First-principles data

According to PET-OMAD-S (machine-learned potential), MoWO$_{6}$ (Imma, orthorhombic) (+3.6% uniaxial strain parallel to [001]) has a volume of 14.3 Å^3/atom.
According to DFT-PBEsol, CsSnClI2 (Pmmm) has a volume of 40.6 Å^3/atom.
At the PET-OMAD-S (machine-learned potential) level, anhydrite (CaSO$_{4}$) (Cmcm, orthorhombic) (biaxially strained by +1% in the (100) plane) shows a volume of 12.8 Å^3/atom. In experiments on unstrained CaSO4 (Cmcm), the volume is 12.72 Å³/atom (diffraction).
According to SevenNet-l3i5+D3(BJ) (machine-learned potential), AsF$_{5}$ (I4/m, tetragonal) has a volume of 14.0 Å^3/atom. When AsF5 (P63/mmc) is measured, the volume is 15.42 Å³/atom (diffraction).
At the MACE-MPA-0 (machine-learned potential) level, Li$_{5}$In$_{3}$O$_{4}$ (C2/m, monoclinic) shows a volume of 14.3 Å^3/atom.
At the DFT-r2SCAN level, GaIn$_{3}$Te$_{2}$Se$_{2}$ (F222, orthorhombic) (at 3 GPa) shows a volume of 27.1 Å^3/atom.
According to DFT-PBEsol, PbSi$_{2}$Ge$_{3}$ (Cm, monoclinic) (biaxially strained by +0.75% in the (100) plane) has a volume of 24.4 Å^3/atom.
According to DFT-PBE, Fe$_{8}$NbHf$_{3}$ (P3m1, trigonal) (NM calculation) has a volume of 13.3 Å^3/atom.